DFT results

DFT (LDA) run on SbBNAs in #160 finished: calculated band gap = 0.00 eV
DFT (LDA) run on Be2C in Fm-3m, +2.4% biaxial strain in the (110) plane finished: energy relative to the unstrained cell = 11.61 meV/atom, mean in-plane stress, positive in tension = 12.63 GPa
DFT (LDA) run on cubic niobium nitride finished: density of states within about 0.2 eV of the Fermi level = 0.477 states/eV per atom, mean Fermi velocity = 8.477 10⁵ m/s
GFN1-xTB (tight binding) run on AlB3N3As in Imm2 (remark: doubtful: it relaxed to a cell whose proportions differ from the given one's by over 8%) finished: electron effective mass = 0.82 m_e
SCAN run on dhcp palladium, initial space group P63/mmc finished: calculated band gap = 0.00 eV [lab value: Pd (phase not stated): band gap = 0 eV (a metal, no gap)]
GFN1-xTB (tight binding) run on zinc-blende boron nitride, at 3 GPa finished: volume = 5.8 Å³/atom [lab value: BN (F-43m) at ambient pressure: volume = 5.91 Å³/atom (diffraction)]
SevenNet-0+D3(BJ) (machine-learned potential) run on wurtzite aluminum nitride finished: volume = 10.4 Å³/atom [lab value: volume = 10.43 Å³/atom (diffraction)]
PET-OMAD-S (machine-learned potential) run on CsRbW4N12 in F-43m (remark: without LO-TO splitting) finished: highest zone-center phonon = 859 cm-1
DFT-PBE run on Ca3GeSe4 in Pm-3m finished: electron effective mass = 0.12 m_e
DFT-PBEsol run on WTeO₆ in #225 (remark: doubtful) finished: shortest distance from W to another atom = 1.889 Å
GFN1-xTB (tight binding) run on W₄SSe₇ in #8, uniaxial ε_[100] = +3%, ε_⊥ = 0 finished: energy relative to the unstrained cell = 3.279 meV/atom, uniaxial stress, positive in tension = 1.692 GPa
rSCAN run on ScIn₂P₂Bi in #187 finished: density of states within about 0.2 eV of the Fermi level = 0.558 states/eV per atom
DFT-PBEsol run on niobium arsenide in #194 finished: elastic constant C13 = 146.4 GPa, elastic constant C33 = 351.0 GPa, elastic constant C44 = 200.2 GPa, Poisson's ratio (Hill average) = 0.259, longitudinal speed of sound in a polycrystal = 6.125 km/s, transverse speed of sound in a polycrystal = 3.495 km/s
GLLB-SC run on Sn2Ge2SeTe3 in Pm, +1% biaxial strain in the (001) plane, other dimensions held finished: calculated smallest direct gap = 0.999 eV
DFT-PBE run on SiSeH₂ in #123, fixed SiTeH₂ cell finished: lowest optical phonon at the zone centre (negative if imaginary) = -278.9 cm⁻¹
RPBE run on RbS4I in F-43m finished: formation energy = 0.31 eV/atom